Computed values

According to GGA-PBEsol, tetragonal magnesium fluoride (remark: without LO-TO splitting) has a highest optical phonon frequency at Γ of 507 cm^-1. Experimentally, it has a highest zone-centre phonon of 511.2 cm⁻¹ (rutile, single crystal, 300 K, Raman spectroscopy).

At the GGA-PBEsol level, orthorhombic intermetallic HfZrCoNi in Amm2 (under biaxial strain of +2% in the (001) plane) (remark: without LO-TO splitting) shows a highest optical phonon frequency at Γ of 218 cm^-1.

According to r²SCAN, beta-molybdenum digermanide (applied [001]–[100] shear of +3%) (remark: without LO-TO splitting) has a highest optical phonon frequency at Γ of 266 cm^-1.

At the r²SCAN level, ThCr2Si2-type SrCo₂Si₂ (remark: without LO-TO splitting) shows a highest optical phonon frequency at Γ of 401 cm^-1.

At the HSE06 level, monoclinic Zn₅NiO₆ (zinc nickel oxide) in C2/m (applied [100]–[010] shear of +1.5%) (remark: without LO-TO splitting) shows a highest optical phonon frequency at Γ of 542 cm^-1.

At the r²SCAN level, Al6AsP3Sb2 in P1 (remark: without LO-TO splitting) shows a highest optical phonon frequency at Γ of 424 cm^-1.

According to HSE06, monoclinic Rb₄HCl₂Br in P2/m (+0.5% strain applied along the [100] axis) (remark: without LO-TO splitting) has a highest optical phonon frequency at Γ of 435 cm^-1.

At the GGA-PBEsol level, monoclinic Ga₄AlAs₃N₂ in C2 (at a pressure of 16 GPa) (remark: without LO-TO splitting) shows a highest optical phonon frequency at Γ of 718 cm^-1.

According to GGA-PBEsol, AuInTe4 in C2/m (+1.5% biaxial strain in the (001) plane) (remark: without LO-TO splitting) has a highest optical phonon frequency at Γ of 157 cm^-1.

According to N12, tetragonal intermetallic MgTi₂Cr in P4/mmm (same cell size and shape as MgTi₂Mo) (remark: doubtful: the result may have an error that comes from the set-up or the analysis; without LO-TO splitting) has a highest optical phonon frequency at Γ of 348 cm^-1.

At the r²SCAN level, tetragonal intermetallic LuScTi₄Co₆ in I4/mmm (remark: without LO-TO splitting) shows a highest optical phonon frequency at Γ of 321 cm^-1.

At the GGA-PBEsol level, tetragonal LaIr₂B₂N in I4/mmm (remark: without LO-TO splitting) shows a highest optical phonon frequency at Γ of 1117 cm^-1.

At the PET-OMat-S (machine-learned potential) level, cubic ZnNiH₃ (zinc nickel hydride) in Pm3̄m (remark: without LO-TO splitting) shows a highest optical phonon frequency at Γ of 1305 cm^-1.

According to rVV10, cubic nitrogen dioxide in Im3̄ (at a pressure of 4 GPa) (remark: without LO-TO splitting) has a highest optical phonon frequency at Γ of 1707 cm^-1. When NO2 (Im-3) at ambient pressure is measured, the highest zone-centre phonon is 1724 cm⁻¹ (Raman).

At the GGA-PBEsol level, tetragonal intermetallic LaZn₂Al₂ in P4/mmm (same cell size and shape as SrZn₂Al₂) (remark: without LO-TO splitting) shows a highest optical phonon frequency at Γ of 287 cm^-1.

At the PET-OMat-S (machine-learned potential) level, cubic intermetallic NbCo₂Zn in Fm3̄m (under biaxial strain of +2.4% in the (001) plane) (remark: without LO-TO splitting) shows a highest optical phonon frequency at Γ of 222 cm^-1.